WC predicts that MgLaPtGe2 (I-4m2) has an atomic volume of 19.9 Å^3/atom.
GGA-PBEsol predicts that trigonal CaAl₂C₂ (P3̄m1, #164) has an atomic volume of 12.9 Å^3/atom.
HISS+SOC gives cubic Ag₃Te (Pm3̄m, #221) an atomic volume of 20.2 Å^3/atom.
HSE predicts that hexagonal AgCl (P6₃mc, #186) has an atomic volume of 27.7 Å^3/atom. Experiment gives AgCl (Fm-3m) a volume of 21.33 Å³/atom (diffraction).
r²SCAN gives B1 GaN (under uniaxial strain of -2% in the [001] direction) an atomic volume of 9.4 Å^3/atom. Measurements on unstrained GaN (P63mc) find a volume of 11.52 Å³/atom (diffraction).
HSE predicts that orthorhombic Y₄SbS₃ (Cmmm, #65) has an atomic volume of 23.0 Å^3/atom.
GFN1-xTB (tight binding) gives orthorhombic GaAl₄PAs₄ (Imm2, #44) (under 6 GPa) an atomic volume of 20.4 Å^3/atom.
r²SCAN predicts that tetragonal SrZrO₃ has an atomic volume of 13.9 Å^3/atom. As measured, SrZrO3 (Pnma) has a volume of 13.79 Å³/atom (diffraction).
SOGGA gives hexagonal LiNbO₂ (P6₃/mmc, #194) ((101̄0) biaxial strain, ε = +1%) an atomic volume of 9.5 Å^3/atom. Measurements on unstrained LiNbO2 (P63/mmc) find a volume of 9.66 Å³/atom (diffraction).
OFR2 gives MgScCu4 (F-43m) an atomic volume of 14.1 Å^3/atom.
LDA gives orthorhombic MgCd₂S₃ (Immm, #71) an atomic volume of 18.9 Å^3/atom.
rSCAN gives Mg2CaBN3 (P63/mmc) an atomic volume of 14.3 Å^3/atom.
r²SCAN predicts that orthorhombic TaW₂Mo (Immm, #71) (under 16 GPa) has an atomic volume of 15.4 Å^3/atom.
PET-MAD-S 1.6+D3(BJ) (machine-learned potential) gives rhombohedral Cd₄Hg₃S₆Se (R3m, #160) (under 4 GPa) an atomic volume of 24.3 Å^3/atom.
r²SCAN predicts that orthorhombic InAlB₂As₄ (Pmm2, #25) has an atomic volume of 19.2 Å^3/atom.
PET-MAD-S 1.6 (machine-learned potential) predicts that cubic Ra₂LaMoO₆ (Fm3̄m, #225) has an atomic volume of 16.4 Å^3/atom.
r²SCAN gives orthorhombic SrCuYS₃ (Cmcm, #63) an atomic volume of 21.8 Å^3/atom.
optB88-vdW gives rhombohedral YZrAs₂ (R3̄m, #166) an atomic volume of 22.5 Å^3/atom.
GAM predicts that YScO2 (R-3m) has an atomic volume of 17.1 Å^3/atom.
rev-vdW-DF2 gives orthorhombic Ca₂IrSi (Amm2, #38) an atomic volume of 23.8 Å^3/atom.
SevenNet-l3i5 (machine-learned potential) gives trigonal BeZn₂Te₃ (P3m1, #156) an atomic volume of 27.5 Å^3/atom.
PET-OMat-S (machine-learned potential) predicts that cubic ReO₃ has an atomic volume of 13.6 Å^3/atom. Experimentally, it has a volume of 13.02 Å³/atom (diffraction).
r²SCAN gives Ta4WMo (Amm2) an atomic volume of 17.2 Å^3/atom.
r²SCAN gives orthorhombic WRu₂Cu (Ama2, #40) an atomic volume of 13.6 Å^3/atom.
LDA gives tetragonal Ca₃Ga₂O₆ (I4/mmm, #139) (under 6 GPa) an atomic volume of 11.5 Å^3/atom.
GGA-PBEsol gives cubic ordered K₁.₂₅Li₀.₇₅O (P4̄3m, #215) an atomic volume of 17.4 Å^3/atom.
PET-OMAD-S (machine-learned potential) predicts that rhombohedral ordered Ga₀.₃₇₅Al₀.₆₂₅As (R3m, #160) has an atomic volume of 22.8 Å^3/atom.
PET-OMAD-S+D3(BJ) (machine-learned potential) gives monoclinic CoPO₄ (C2/m, #12) an atomic volume of 9.3 Å^3/atom.
PET-MAD-S 1.6 (machine-learned potential) gives rhombohedral ordered Ge₀.₅Si₃.₅C (R3m, #160) ((0001) biaxial strain, ε = -2%) an atomic volume of 15.8 Å^3/atom.
r2SCAN+D3(BJ)-ATM predicts that Cu (under uniaxial strain of -1% in the [001] direction) has an atomic volume of 11.3 Å^3/atom. When unstrained Cu (Fm-3m) is measured, the volume is 11.60 Å³/atom (diffraction).
r2SCAN+rVV10 gives cubic YNi (Pm3̄m, #221) an atomic volume of 18.9 Å^3/atom. As measured, YNi (Pnma) has a volume of 20.34 Å³/atom (diffraction).
r²SCAN predicts that vaterite CaCO₃ (Ama2 model) has an atomic volume of 12.3 Å^3/atom. Experimentally, CaCO3 (Ama2) has a volume of 12.22 Å³/atom (diffraction).